1. Gd-Zn-Tl compound GdZnTl (P6₃/mmc): MACE-MPA-0 (machine-learned potential) isotropic shear modulus μ (Hill approximation) 38.71 GPa, E_VRH 94.45 GPa, elastic modulus C11 120.2 GPa, elastic modulus C12 35.78 GPa, elastic modulus C13 32.46 GPa, elastic modulus C33 76.50 GPa
2. magnesium zinc oxide Mg₂ZnO₃ (C2/m), -2% equibiaxial strain in (001): DFT-PBEsol electron effective mass m* 0.31 m_0
3. CuPt-ordered In₀.₅Ga₀.₅P, -3.6% equibiaxial strain in (101̄0): PET-OMat-S+D3(BJ) (machine-learned potential) (remark: without LO-TO splitting) highest phonon wavenumber at q = 0 (without LO–TO splitting) 382 cm⁻¹ [measured: unstrained In0.5Ga0.5P (alloy, F-43m): highest zone-centre phonon 372 cm⁻¹ (infrared transmission)]
4. Na-Mn-Bi compound NaMnBi (P4/nmm): DFT-r2SCAN cell parameter a 4.536 Å, unit cell dimension c 7.637 Å, ρ 6.063 g cm⁻³, mean nearest-neighbor separation 2.998 Å, minimum distance from Na to its nearest neighbors 3.281 Å, distance from Na to its farthest first-shell neighbor 3.465 Å [measured: a = 4.527, c = 7.672 Å (powder, 16 K, neutron diffraction)]
5. vanadium molybdenum carbide VMoC₂ (P4/mmm): PET-MAD-S 1.6 (machine-learned potential) bulk elastic modulus 272 GPa
6. HfTiSi2O8 (Pm), -3% biaxial strain in the (001) plane: DFT-PBE distance from Ti to its farthest first-shell neighbor 2.041 Å, out-of-plane strain ε⊥ for the (001) orientation 3.008 %
7. Ni-Cu-Zn compound NiCuZn₂ (Pmmm), -2.4% equibiaxial strain in (010): DFT-PBE distance from Cu to its farthest first-shell neighbor 2.652 Å, out-of-plane strain ε⊥ for the (010) orientation 4.152 %
8. ordered W₀.₅Mo₀.₅N (C2/m), +2.4% strain along [010], no Poisson relaxation: DFT-PBE density of states within about 0.4 eV of the Fermi energy 0.457 states/eV per atom
9. ordered Sn₀.₅Ge₀.₅S₀.₅Se₁.₅ (P3m1), +2% strain along [11̄00], no Poisson relaxation: PBE+D3(BJ) strain energy 3.111 meV per atom, σ (uniaxial, tension positive) 2.194 GPa
10. A7 antimony, +1.2% equibiaxial strain in (0001): PBE+D3 strain energy 2.792 meV per atom, average in-plane stress (tensile positive) 1.163 GPa
11. Co-Au compound Co₂Au₃ (R3̄m): DFT-PBE heat of formation 0.26 eV atom⁻¹
12. lithium copper indium selenide LiCuIn₂Se₄ (I4̄), -0.5% equibiaxial strain in (001): PET-OMat-S (machine-learned potential) volume 26.0 Å^3/atom
13. VNbO4 (Cmmm), +0.5% biaxial strain in the (001) plane: PET-OMat-S (machine-learned potential) strain energy 0.505 meV per atom, average in-plane stress (tensile positive) 1.403 GPa
14. Cd₆S₃Se₂Te (Cm), +0.5% [100] uniaxial strain: DFT (LDA) volume 26.6 Å^3/atom
15. ZnSiN₂ (zinc silicon nitride) (P3m1): PET-OMAD-S+D3(BJ) (machine-learned potential) bulk elastic modulus 191 GPa
16. wurtzite CdTe (P63mc): DFT-PBE bulk elastic modulus 35 GPa [measured: CdTe (F-43m): bulk modulus 43.7 GPa]